## Ba2NiO4 [Fd-3m]
optB88-vdW results
largest atomic spin magnetic moment: 1.942 Bohr magnetons

## V2TeSe6 [C2/m]
HSE06 results
largest atomic spin magnetic moment: 1.707 Bohr magnetons

## C12H24MnN6O2S4 [P21/c], pressurized to 4 GPa
rVV10 results
remark: doubtful: the cell isn't fully relaxed
largest atomic spin magnetic moment: 4.136 Bohr magnetons

## FePO4 [C2]
PBEsol+SOC results
largest atomic spin magnetic moment: 3.922 Bohr magnetons
max. abs. orbital moment on a single atom: 0.016 Bohr magnetons
experimental value: FePO4 (Pnma): ordered moment = 4.15 μB (for Fe, at 2 K, by neutron diffraction, on a powder)